Calculated properties

CaTiF6 in No. 225, on the lattice of CaWF6 by HSE → calculated smallest direct gap 6.841 eV
monoclinic Y2O3 in No. 12, +4.5% biaxial strain in the (010) plane, other dimensions held by MS-B86bl → calculated smallest direct gap 4.413 eV [experiment: unstrained Y2O3 (Ia-3): band gap = 5.6 eV (approximate)]
KHgPS4 in No. 82 by HSE → calculated smallest direct gap 3.489 eV
AlGaTa2O8 in No. 8 by PBE0 → calculated smallest direct gap 6.794 eV
SrNb2O6 in No. 162 by DFT-LDA → calculated smallest direct gap 3.803 eV [experiment: SrNb2O6 (P21/c): band gap = 4.18 eV (powder, UV-vis diffuse reflectance absorption edge)]
Sn4TeS7 in No. 156 by HISS → calculated smallest direct gap 1.771 eV, hole mass (harmonic mean over directions) 0.506 m_e
Ba2TlNbO6 in No. 148, +1.6% uniaxial strain along [0001], other dimensions held by TASK → calculated smallest direct gap 3.046 eV
LiKSO4 in No. 82, on the lattice of LiAgSO4 by r²SCAN → calculated smallest direct gap 6.542 eV
MgTe in No. 194, at 4 GPa by HSE → calculated smallest direct gap 1.357 eV, median energy of the optical transitions 5.937 eV [experiment: MgTe (F-43m) at ambient pressure: band gap = 3.6 eV]
Ag2MgSnSe2Te2 in No. 5 by r²SCAN → calculated smallest direct gap 0.421 eV
BaCdTiSe4 in No. 11, +1% biaxial strain in the (100) plane by HSE → calculated smallest direct gap 2.546 eV
CuNbO3 in No. 14, +1% biaxial strain in the (001) plane by HSE → calculated smallest direct gap 2.012 eV, median energy of the optical transitions 5.941 eV [experiment: unstrained CuNbO3 (C2/m): smallest direct gap = 2.09 eV (powder, diffuse reflectance)]
Cd5OTe4 in No. 119, -3.6% uniaxial strain along [001] by GW (G₀W₀@r²SCAN) → calculated smallest direct gap 1.356 eV
BaSrZrTiO6 in F-43m, +1.5% uniaxial strain along [001] by HSE → calculated smallest direct gap 3.822 eV
cinnabar-type CdTe, +1.2% shear strain between [11-20] and [0001] by HSE (remark: doubtful) → calculated smallest direct gap 0.922 eV, median energy of the optical transitions 4.067 eV [experiment: unstrained CdTe (F-43m): band gap = 1.5 eV (bulk)]
Si6H18F2N2Pd in No. 12 by r²SCAN+rVV10 → calculated smallest direct gap 2.526 eV
La2GeCl2 in No. 166, +2.4% biaxial strain in the (0001) plane by LDA (VWN) → calculated smallest direct gap 0.601 eV
Hg6Se4TeS in No. 21, on the lattice of Cd6Se4TeS by TPSSh → calculated smallest direct gap 0.248 eV
RbKPb2Bi2 in No. 156 by rev-vdW-DF2 (remark: doubtful: the gap is so narrow that the bands may be crossed or inverted) → calculated smallest direct gap 0.407 eV
C14H14Cl2N2OCd in No. 2 by M06-2X → calculated smallest direct gap 5.314 eV
Cs2HAuI6 in I4/mmm by HSE12 → calculated smallest direct gap 1.943 eV
B2S2O9 in No. 5, at 6 GPa by HSE06+D3 → calculated smallest direct gap 9.954 eV, hole mass (harmonic mean over directions) 2.137 m_e
Cu2B2S3Se in Pc, -3% uniaxial strain along [100] by DFT-LDA → calculated smallest direct gap 1.523 eV
C10H12N2 in No. 9, at 1 GPa by evGW@r²SCAN → calculated smallest direct gap 5.648 eV